Formula & Space group & Case & Functional & Remark & Highest optical phonon frequency at Γ [cm^-1] & measured \\
\hline
CuAl2-type In2Ag & - & -4.5% biaxial strain in the (110) plane, other dimensions held & PET-OMAD-S (machine-learned potential) & without LO-TO splitting & 239 & - \\
cubic VCsN2 & Fd-3m, cubic & - & hybrid DFT (HSE06) & without LO-TO splitting & 1072 & - \\
rhombohedral aluminium nitride & R3m, rhombohedral & - & DFT (r2SCAN) & without LO-TO splitting & 873 & AlN (F-43m): highest zone-centre phonon = 646 cm⁻¹ (film, infrared spectroscopic ellipsometry) \\
hexagonal SrCa2Br6 & P-62m, hexagonal & - & DFT (r2SCAN) & without LO-TO splitting & 172 & - \\
tetragonal hafnium monosulfide & I41md, tetragonal & -3% biaxial strain in the (001) plane & BEEF-vdW & without LO-TO splitting & 361 & - \\
PtZnSi & P4/nmm & - & SevenNet-0 (machine-learned potential) & doubtful: it relaxed to a cell whose proportions differ from the given one's by over 8%; without LO-TO splitting & 286 & - \\
cubic Ir4YCa & F-43m, cubic & +3% biaxial strain in the (001) plane & DFT (r2SCAN) & without LO-TO splitting & 231 & - \\
trigonal FeCa2O3 & P-3m1, trigonal & - & DFT-PBEsol & without LO-TO splitting & 497 & - \\
tetragonal Zn3Au2Cu & P4/mmm, tetragonal & - & DFT (r2SCAN) & without LO-TO splitting & 187 & - \\
tetragonal AuNbHf2 & P4/mmm, tetragonal & - & PET-MAD-S 1.6 (machine-learned potential) & without LO-TO splitting & 196 & - \\
orthorhombic Al2GaYN4 & Pmm2, orthorhombic & +1.2% uniaxial strain along [010] & DFT-PBEsol & without LO-TO splitting & 701 & - \\
trigonal Mn6N & P-31m, trigonal & +0.8% biaxial strain in the (0001) plane & DFT-PBEsol & without LO-TO splitting & 681 & - \\
monoclinic PtHf2Se3STe2 & Cm, monoclinic & - & r2SCAN+D3(BJ) & without LO-TO splitting & 356 & - \\
tetragonal ZnTiZr & I4mm, tetragonal & - & DFT (r2SCAN) & without LO-TO splitting & 247 & - \\
hexagonal CoRu2 & P63/mmc, hexagonal & on the lattice of Fe2Co & DFT (r2SCAN) & doubtful; without LO-TO splitting & 350 & - \\
PdCuAsSe & P4/nmm & - & hybrid DFT (HSE06) & without LO-TO splitting & 220 & - \\